{"compound": "FeCo2In2Ga2", "space_group": "Fmmm", "method": "PBEsol", "remark": "doubtful", "spin polarization near the Fermi level [%]": -14.47, "excess enthalpy over a mechanical mixture of I4/mmm FeCo2In4 and I4/mmm FeCo2Ga4 [meV atom⁻¹]": 69.39}
{"compound": "cubic aluminium phosphide", "system": "+1.2% uniaxial strain parallel to [111]", "experiment": "unstrained AlP (F-43m): static permittivity 9.8 (300 K)", "method": "PBEsol", "ε(0)": 11}
{"compound": "monoclinic GaAlIn2O4", "space_group": "C2, no. 5", "method": "PBEsol", "D_calc [g/cm³]": 4.910, "average nearest-neighbor distance [Å]": 1.965, "unit-cell edge length a [Å]": 7.670, "lattice parameter b [Å]": 7.581, "unit-cell parameter c [Å]": 5.159, "conventional unit-cell parameter β [degrees]": 118.3}
{"compound": "NaAl2S3I", "space_group": "Cm", "system": "-2.25% biaxial strain in the (001) plane, other dimensions held", "method": "PBEsol", "lowest optical phonon frequency at Γ (imaginary shown as negative) [cm⁻¹]": 36.82, "⟨ε_∞⟩": 4.194, "static refractive index n(0) averaged over directions": 2.048}
{"compound": "tetragonal Ni5V", "space_group": "P4/mmm, no. 123", "method": "r²SCAN", "lowest optical phonon frequency at Γ (imaginary shown as negative) [cm⁻¹]": 111.6}
{"compound": "orthorhombic SnHfO4", "space_group": "Cmmm, no. 65", "method": "PBEsol", "bulk modulus K [GPa]": 209}
{"compound": "trigonal Ga2BaSi2", "space_group": "P-3m1, no. 164", "system": "at the lattice parameters of BaAl2Si2", "method": "r²SCAN", "density of electronic states g(E) within roughly 0.2 eV on either side of the Fermi level [states/eV per atom]": 0.180, "ħω_p (directional average) [eV]": 2.437, "unscreened plasma energy in the basal plane [eV]": 2.670, "free-carrier plasma energy in the c direction [eV]": 1.888, "orientation-averaged ρλ product [10⁻¹⁶ Ω m²]": 50.21, "product of resistivity and electron mean free path in the ab plane [10⁻¹⁶ Ω m²]": 44.51}
{"compound": "cubic InNi2", "space_group": "Fd-3m, no. 227", "method": "SevenNet-0 (machine-learned potential)", "remark": "without LO-TO splitting", "ω_max(Γ) [cm⁻¹]": 281}
{"compound": "Ge4SSeTe2", "space_group": "R3m", "system": "-1% biaxial strain in the (0001) plane", "method": "PET-OMat-S (machine-learned potential)", "mean atomic volume [Å3/atom]": 25}
{"compound": "MnP-type tungsten phosphide", "space_group": "Pnma, no. 62", "experiment": "volume 14.39 Å³/atom (diffraction)", "method": "r²SCAN", "mean atomic volume [Å3/atom]": 15}
{"compound": "monoclinic Al2P2Se5S", "space_group": "Cm, no. 8", "method": "r²SCAN+D3(BJ)", "remark": "doubtful", "electron effective mass [m₀]": 0.39}
{"compound": "tetragonal TiScO", "space_group": "P4/nmm, no. 129", "method": "r²SCAN", "calculated bandgap energy [eV]": 0.0}
{"compound": "rhombohedral NbTi3C4", "space_group": "R-3m, no. 166", "method": "optB88-vdW", "heat of formation [eV/atom]": -0.9}
{"compound": "tetragonal sodium metaaluminate", "space_group": "I-42d, no. 122", "method": "LDA", "calculated smallest valence-to-conduction band gap at the same k-point [eV]": 4.559}
{"compound": "monoclinic Pd4Y3LaO10", "space_group": "Pm, no. 6", "method": "PBEsol", "remark": "without LO-TO splitting", "ω_max(Γ) [cm⁻¹]": 605}
{"compound": "tetragonal SnCd3Se4", "space_group": "I-42m, no. 121", "system": "+1% uniaxial strain parallel to [100]", "method": "HSE06", "lowest optical phonon frequency at Γ (imaginary shown as negative) [cm⁻¹]": 38.55}
{"compound": "delta-SnAu", "space_group": "P63/mmc, no. 194", "method": "vdW-DF", "lowest optical phonon frequency at Γ (imaginary shown as negative) [cm⁻¹]": 44.47}
{"compound": "TiIrRhCu", "space_group": "Pmmm", "method": "vdW-DF-C09", "mean atomic volume [Å3/atom]": 13}
{"compound": "tetragonal tetrabromosilane", "space_group": "I-42m, no. 121", "method": "r²SCAN+D3(BJ)", "remark": "without LO-TO splitting", "ω_max(Γ) [cm⁻¹]": 470}
{"compound": "orthorhombic Al2GaInN4", "space_group": "Amm2, no. 38", "method": "LDA", "calculated bandgap energy [eV]": 1.9}
{"compound": "Pd3InSnBi", "space_group": "R3", "method": "r²SCAN", "remark": "without LO-TO splitting", "ω_max(Γ) [cm⁻¹]": 185}
{"compound": "cubic TiCu2Ru", "space_group": "F-43m, no. 216", "method": "HSEsol", "remark": "without LO-TO splitting", "ω_max(Γ) [cm⁻¹]": 240}
{"compound": "trigonal Al2SrGe2O8", "space_group": "P-3, no. 147", "method": "r²SCAN", "remark": "doubtful", "directionally averaged hole effective mass (harmonic mean) [m₀]": 5.862}
{"compound": "tetragonal BiZnTi", "space_group": "I4/mmm, no. 139", "system": "[110], [001] shear strain component = +5.4%", "method": "r²SCAN", "lowest optical phonon frequency at Γ (imaginary shown as negative) [cm⁻¹]": 67.57}